DFT results

Formula  Space group  System  Method  Remark  Result  experiment
ordered MoS₀.₇₅SeTe₀.₂₅  Cm  +1.6% uniaxial strain along [010], other dimensions held  r2SCAN+rVV10  -  calculated bandgap 0.53 eV  -
ordered Cd₀.₈Zn₀.₂Se  I-4m2  -  DFT-HSE06  -  calculated lowest direct bandgap 1.616 eV  -
HfSn₃Se₈  Pmmm  -  SevenNet-l3i5 (machine-learned potential)  doubtful: it relaxed to a cell whose proportions differ from the given one's by over 8%; without LO-TO splitting  maximum zone-center phonon frequency (no LO-TO splitting) 174 cm⁻¹  -
Mg₆PdSb  Amm2  -  DFT-PBEsol  -  calculated bandgap 0.00 eV  -
NiS  Fm-3m  +3% uniaxial strain along [111]  DFT (LDA)  -  density of states within about 0.4 eV of the Fermi energy 0.776 states/eV per atom; highest spin moment of any atom 0.000 μ_B  unstrained NiS (NiAs type, P63/mmc): ordered moment = 1.66 μB (for Ni, 4.2 K, neutron diffraction)
Hf3NbN4  C2/c  -  DFT-PBE  -  mean atomic volume 11.5 A^3/atom  -
rock salt VN  Fm-3m  -  rev-vdW-DF2  -  mean atomic volume 8.6 A^3/atom  volume = 8.79 Å³/atom (diffraction)
Ga₆AlP₄As₃  R3m  -  DFT-PBEsol  -  directionally averaged hole effective mass (harmonic mean) 0.182 m_e  -
MnCd₂Al  Fm-3m  -  DFT-r2SCAN  -  magnetization M 0.99 Bohr magnetons per atom  -
GeHf₂N₄  P2₁/m  -  DFT (LDA)  -  calculated density 8.097 g/cm^3; mean distance to the closest neighbouring atom 1.933 Å; length of lattice vector a 7.865 Å; cell parameter along the b axis 3.329 Å; c-axis lattice parameter 8.543 Å; lattice angle β of the conventional cell 117.1 deg  -
ordered Si₀.₁₂₅Ge₀.₈₇₅  P-43m  +1.6% biaxial strain in the (111) plane  GFN1-xTB (tight binding)  -  E(ε) − E(0) 4.984 meV atom⁻¹; mean biaxial stress (tension positive) 1.968 GPa  -
MoO2Br2  Cc  +4.5% shear strain between [001] and [010]  HSE06@PBE  -  calculated lowest direct bandgap 2.317 eV  -
NbC  Fm-3m  on the lattice of HfC  LAK  without LO-TO splitting  maximum zone-center phonon frequency (no LO-TO splitting) 388 cm⁻¹  unstrained NbC (Fm-3m): zone-centre TO phonon = 567 cm⁻¹ (zone-centre optical mode, TO and LO not distinguished)
FePt3Ni2  Pmmm  -  DFT-PBE  -  density of states within about 0.4 eV of the Fermi energy 1.221 states/eV per atom; spin polarization near the Fermi level -41.52 %; highest spin moment of any atom 3.005 μ_B  -
zinc blende ZnO  -  -  DFT-PBE  -  mean atomic volume 12.5 A^3/atom  ZnO (P63mc): volume = 11.90 Å³/atom (293 K, diffraction)
YSc₂In₂N₅  Cm  +1% biaxial strain in the (001) plane  r2SCAN+rVV10  -  directionally averaged hole effective mass (harmonic mean) 0.727 m_e  -
H₂MnO₂  C2/m  -  rev-vdW-DF2  -  magnetization M 0.00 Bohr magnetons per atom  -
InC₆  P6/mmm  -  DFT (LDA)  doubtful: it includes the strain energy of another functional's geometry  ΔH_f 0.23 eV/atom  -
Ti₂TaCo₃  Cm  -1.6% uniaxial strain along [001]  DFT-r2SCAN  -  calculated bandgap 0.00 eV  -
SrSnSe₂Te  -  atomically thin sheet  rev-vdW-DF2  -  density of states within about 0.2 eV of the Fermi energy 1.047 states/eV per atom  -
InGaAlAs₃  Cm  -1% uniaxial strain along [001]  GFN1-xTB (tight binding)  -  mean atomic volume 23.5 A^3/atom  -
Li₃SrAlTe₄  P-43m  -1% biaxial strain in the (001) plane  DFT-PBE  -  calculated density 3.784 g/cm^3; mean distance to the closest neighbouring atom 2.780 Å; shortest Al–neighbor distance in the first coordination shell 2.645 Å; maximum first-shell bond length around aluminum 2.645 Å; lattice strain perpendicular to the (001) planes 0.976 %  -
rhombohedral Sb  -  -1% uniaxial strain along [11-20]  DFT-PBE  -  lowest ω_opt(Γ) (< 0 if imaginary) 108.2 cm⁻¹  -
Zr₃WRu₂Si₃  Amm2  -  MACE-MPA-0 (machine-learned potential)  -  mean atomic volume 16.3 A^3/atom  -